crystal & symmetry & system & theory & remark & result & expt. \\
\hline
GeBi$_{2}$Ga$_{2}$Te$_{7}$ & P3m1, #156 & at 1.5 gigapascals & r2SCAN+rVV10 & - & cell volume per atom 29.0 Å³/atom & - \\
ZnAl2 & P-3m1 & - & r2SCAN & doubtful: the k-mesh, or the interpolation on it, may be too coarse; without LO-TO splitting & maximum zone-center phonon frequency (no LO-TO splitting) 288 cm^-1 & - \\
NiCu & Cmmm, #65 & - & PBEsol & - & E$_{form}$ 0.07 eV/atom & - \\
YAl3C3 & P63/mmc & - & r2SCAN & - & calculated E$_{g}$ 0.22 eV & - \\
Ag$_{3}$Sb & Pmm2, #25 & uniaxial [100] strain of +1.6% & r2SCAN & - & distance from antimony to the furthest atom in its first coordination sphere 3.240 Å; avg. transverse strain ε$_{T}$ -0.638 % & - \\
Au$_{2}$Ga$_{2}$SSe$_{3}$ & P3m1, #156 & - & PBE+D3(BJ) & - & ρ 6.912 g cm⁻³; mean NN distance 2.492 Å; a-axis length 4.197 Å; cell length c 12.64 Å; average Au-site bond length (4 nearest neighbors) 2.450 Å & - \\
FeCoNi$_{2}$ & Pmm2, #25 & (010) in-plane biaxial strain of +2.4%, no out-of-plane cell relaxation & PBEsol & - & mean NN distance 2.486 Å; minimum distance from Co to its nearest neighbors 2.476 Å; distance from cobalt to the furthest atom in its first coordination sphere 2.528 Å & - \\
HfTaC2 & P-4m2 & - & PET-OMat-S (machine-learned potential) & - & bulk elastic modulus 187 GPa & - \\
SiGe & Pmma, #51 & - & PBEsol & - & calculated E$_{g}$ 0.29 eV & Si0.5Ge0.5 (alloy, amorphous): optical gap 1.45 eV (film, hydrogenated a-Si,Ge:H, about 50 at.% Ge, glow discharge, Tauc plot) \\
NaCl-type caesium bromide & - & - & LDA & - & ε(0) 5.2 & CsBr (Pm-3m): static permittivity 6.51 (298 K, at 1 MHz) \\
Cu4Cr3NiO8 & C2/m & - & r2SCAN & - & net magnetization 0.12 μB per atom & - \\
LaScO3 & P2/m & - & MACE-MPA-0 (machine-learned potential) & - & cell volume per atom 14.3 Å³/atom & LaScO3 (Pnma): volume 13.31 Å³/atom (diffraction) \\
corundum-type diindium trioxide & R-3c, #167 & biaxially strained by -1% in the (0001) plane & HSE06@PBE & - & calculated E$_{g}$ 2.75 eV & unstrained In2O3 (corundum (α), R-3c): optical gap 3.7 eV \\
KNaFeF$_{4}$ & I4mm, #107 & uniaxial [001] strain of +2% & SevenNet-l3i5+D3(BJ) (machine-learned potential) & - & strain energy E$_{s}$ 1.271 meV per atom; axial stress under uniaxial loading (tensile positive) 1.300 GPa & - \\
TiTa & Cmmm, #65 & biaxially strained by +1% in the (010) plane & PBEsol & - & density of states at the Fermi energy 1.780 states/eV per atom; average electron speed at the Fermi level 3.527 10⁵ m/s; strain energy E$_{s}$ 1.946 meV per atom; mean in-plane normal stress in the tension-positive convention 1.897 GPa & - \\
FeIr$_{2}$Sn$_{3}$ & Cmmm, #65 & - & PBEsol & - & net magnetization 0.29 μB per atom & - \\
WTiO$_{4}$ & Cmmm, #65 & - & PBE & without LO-TO splitting & maximum zone-center phonon frequency (no LO-TO splitting) 662 cm^-1 & - \\
AgCuCl$_{2}$ & P3m1, #156 & biaxially strained by +1.2% in the (0001) plane & MACE-MPA-0+D3(BJ) (machine-learned potential) & - & frequency of the lowest Γ-point optical mode (negative values denote imaginary frequencies) 20.40 cm^-1 & - \\
NiBe & Pm-3m & - & PBE & - & Debye temperature derived from elastic moduli 610.8 K & - \\
Cu$_{3}$In$_{2}$ScO$_{6}$ & P-3m1, #164 & using the Cu$_{3}$In$_{2}$AlO$_{6}$ cell parameters & PBEsol+U & - & calculated min. direct gap 1.392 eV & - \\
NiAl$_{7}$ & I4/mmm, #139 & - & PET-OMAD-S (machine-learned potential) & - & cell volume per atom 14.9 Å³/atom & - \\
L12 Fe$_{3}$Ni & Pm-3m, #221 & biaxially strained by -3.6% in the (111) plane & revTPSS & - & electronic density of states near the Fermi level (within about 0.2 eV) 1.241 states/eV per atom; spin polarization around the Fermi energy 16.07 %; maximum atom-resolved spin moment 1.770 μ_B & - \\
Mo2Ti2Si3Ge & Pm & -0.5% biaxial strain in the (001) plane & PET-OMAD-S (machine-learned potential) & - & cell volume per atom 14.8 Å³/atom & - \\
LaYHf$_{2}$O$_{7}$ & Imma, #74 & biaxially strained by +1% in the (100) plane & PBE0@PBE & - & calculated min. direct gap 6.208 eV & - \\